First-principles data

| Formula | Space group | System | measured | Method | Remark | Top optical phonon [cm-1] |
|---|---|---|---|---|---|---|
| trigonal ordered Mg0.25Cd0.75S0.75Se0.25 | P3m1 | pressure: 4 GPa | - | GGA-PBEsol | without LO-TO splitting | 355 |
| monoclinic ordered Sn0.125Ge0.125Si0.75 | Pm | - | - | GGA-PBEsol | without LO-TO splitting | 492 |
| trigonal Hg4Se5TeZn2 | P3m1 | (10-10) biaxial strain, ε = +2% | - | Stillinger-Weber (force field) | without LO-TO splitting | 305 |
| cubic platinum monogermanide | P213 | - | - | HSE | without LO-TO splitting | 193 |
| monoclinic BClN2Zn2 | C2/c | - | - | optB88-vdW | without LO-TO splitting | 1681 |
| rhombohedral As2CsCu3K2 | R-3m | pressure: 8 GPa | - | r²SCAN | without LO-TO splitting | 332 |
| cubic CdO2 | Pa-3 | - | - | HSE | without LO-TO splitting | 950 |
| monoclinic ordered BeZn1.5Cd0.5SeTe2 | C2 | uniaxial strain ε = -2% along [100] | - | GGA-PBEsol | without LO-TO splitting | 471 |
| cubic Mg7Sn | Fm-3m | - | - | LDA | without LO-TO splitting | 261 |
| orthorhombic strontium peroxide | Immm | keeping the CaO2 lattice | unstrained SrO2 (I4/mmm): highest zone-centre phonon = 865 cm⁻¹ (powder, Raman) | HSE | without LO-TO splitting | 1022 |
| rhombohedral Cd5HgS4Te2 | R3 | - | - | Stillinger-Weber (force field) | without LO-TO splitting | 352 |
| 3R-molybdenum disulfide | R3m | - | MoS2 (P63/mmc): highest zone-centre phonon = 470 cm⁻¹ (300 K, infrared reflectivity) | BEEF-vdW | without LO-TO splitting | 453 |
| monoclinic AlGa2Te3 | C2/m | uniaxial strain ε = -2.4% along [010] | - | r²SCAN+D3(BJ) | without LO-TO splitting | 386 |
| rhombohedral STeV | R-3m | - | - | HSE06+D3(BJ) | without LO-TO splitting | 374 |
| hexagonal InLu2 | P63/mmc | - | - | r²SCAN | without LO-TO splitting | 144 |
| monoclinic MoS4Te | P2/m | (100) biaxial strain, ε = +1% | - | rVV10 | doubtful: it relaxed to a cell whose proportions differ from the given one's by over 8%; without LO-TO splitting | 295 |
| Sc5Al3N8 | R-3m | - | - | PET-MAD-S 1.6 (machine-learned potential) | without LO-TO splitting | 756 |
| epsilon-InSe | P-6m2 | +1.5% uniaxial strain along [11-20] | unstrained InSe (P-6m2): highest zone-centre phonon = 226 cm⁻¹ (Raman scattering) | MACE-MPA-0+D3(BJ) (machine-learned potential) | without LO-TO splitting | 221 |
| rhombohedral CaHg4S3Te2 | R3m | - | - | r²SCAN | without LO-TO splitting | 272 |
| orthorhombic InSTe | Cmcm | pressure: 1.5 GPa | - | PET-OMAD-S (machine-learned potential) | without LO-TO splitting | 252 |
| PbSnSSe | P2/m | -0.5% uniaxial strain along [100] | - | r²SCAN | without LO-TO splitting | 204 |
| hexagonal AlTiZn | P-6m2 | keeping the TiZnGa lattice | - | r²SCAN | without LO-TO splitting | 380 |
| hexagonal GeNiTi | P-6m2 | - | - | GGA-PBEsol | without LO-TO splitting | 304 |
| cubic FeGaMn2 | F-43m | (001) biaxial strain, ε = -3% | - | r²SCAN | doubtful; without LO-TO splitting | 288 |
| tetragonal Cu4LaRh2 | I4/mmm | - | - | GGA-PBEsol | without LO-TO splitting | 271 |
| tetragonal AsB2In2P3 | P-4m2 | - | - | PET-OMAD-S (machine-learned potential) | without LO-TO splitting | 661 |
| rhombohedral IrLiS2 | R-3m | - | - | GGA-PBEsol | without LO-TO splitting | 339 |
| tetragonal CaH6Mg2 | P4/mmm | (110) biaxial strain, ε = +0.8% | - | r²SCAN | without LO-TO splitting | 1729 |
| orthorhombic Ge3Ti2Zn | Amm2 | (100) biaxial strain, ε = +2% | - | PET-OMAD-S (machine-learned potential) | without LO-TO splitting | 301 |
| rhombohedral CuOSSc | R-3m | - | - | MACE-MPA-0 (machine-learned potential) | without LO-TO splitting | 431 |
| orthorhombic BeCdO2 | Pmn21 | - | - | PET-MAD-S 1.6 (machine-learned potential) | without LO-TO splitting | 844 |
| trigonal Al4CuTi | P3m1 | - | - | PET-OMAD-S (machine-learned potential) | without LO-TO splitting | 316 |